* ZrVNb₂N₄ (No. 156), keeping the ZrTaNb₂N₄ lattice: DFT (PBEsol) ab-plane electron-phonon resistivity at room temperature 26.27 μΩ·cm, c-axis electron-phonon resistivity at room temperature 175.7 μΩ·cm, electron-phonon coupling constant λ 0.223, electron mean free path at room temperature 7.938 nm
* titanium arsenide (No. 194): DFT (r2SCAN) ab-plane electron-phonon resistivity at room temperature 33.54 μΩ·cm, c-axis electron-phonon resistivity at room temperature 46.35 μΩ·cm, electron-phonon coupling constant λ 0.191, electron mean free path at room temperature 6.680 nm
* Ti₃C₂As (No. 194): DFT (r2SCAN) ab-plane electron-phonon resistivity at room temperature 52.21 μΩ·cm, c-axis electron-phonon resistivity at room temperature 46.31 μΩ·cm, electron-phonon coupling constant λ 0.888, electron mean free path at room temperature 3.033 nm
* YCoBN (No. 129): DFT (r2SCAN) ab-plane electron-phonon resistivity at room temperature 15.87 μΩ·cm, c-axis electron-phonon resistivity at room temperature 20.09 μΩ·cm, electron-phonon coupling constant λ 0.121, electron mean free path at room temperature 21.69 nm
* Ni₂CuAl (No. 139): DFT (r2SCAN) ab-plane electron-phonon resistivity at room temperature 5.796 μΩ·cm, c-axis electron-phonon resistivity at room temperature 2.678 μΩ·cm, electron-phonon coupling constant λ 0.131, electron mean free path at room temperature 25.06 nm
* SrZn₂AlGe (No. 107): DFT (r2SCAN) ab-plane electron-phonon resistivity at room temperature 13.89 μΩ·cm, c-axis electron-phonon resistivity at room temperature 35.10 μΩ·cm, electron-phonon coupling constant λ 0.323, electron mean free path at room temperature 12.59 nm
* HfZn2Sb (I-4m2): DFT (r2SCAN) ab-plane electron-phonon resistivity at room temperature 20.34 μΩ·cm, c-axis electron-phonon resistivity at room temperature 33.56 μΩ·cm, electron-phonon coupling constant λ 0.381, electron mean free path at room temperature 7.690 nm
* Hf₄AlSnC₂ (No. 187): DFT (r2SCAN) ab-plane electron-phonon resistivity at room temperature 14.15 μΩ·cm, c-axis electron-phonon resistivity at room temperature 29.09 μΩ·cm, electron-phonon coupling constant λ 0.275, electron mean free path at room temperature 11.19 nm
* PdAlO₂ (No. 194), keeping the PdGaO₂ lattice: DFT (r2SCAN) ab-plane electron-phonon resistivity at room temperature 4.463 μΩ·cm, c-axis electron-phonon resistivity at room temperature 84.45 μΩ·cm, electron-phonon coupling constant λ 0.084, electron mean free path at room temperature 38.89 nm
* Ta₂CdC (No. 194): DFT (r2SCAN) ab-plane electron-phonon resistivity at room temperature 45.31 μΩ·cm, c-axis electron-phonon resistivity at room temperature 35.59 μΩ·cm, electron-phonon coupling constant λ 0.235, electron mean free path at room temperature 9.477 nm
* NbO (Pm-3m), +1% uniaxial strain along [111]: DFT (r2SCAN) ab-plane electron-phonon resistivity at room temperature 18.75 μΩ·cm, c-axis electron-phonon resistivity at room temperature 19.21 μΩ·cm, electron-phonon coupling constant λ 0.526, electron mean free path at room temperature 8.027 nm; vs measured: unstrained NbO (Pm-3m): resistivity = 21 μΩ cm (295 K)
* ZrTiN2 (P4/mmm): DFT (r2SCAN) ab-plane electron-phonon resistivity at room temperature 27.98 μΩ·cm, c-axis electron-phonon resistivity at room temperature 22.04 μΩ·cm, electron-phonon coupling constant λ 1.086, electron mean free path at room temperature 2.715 nm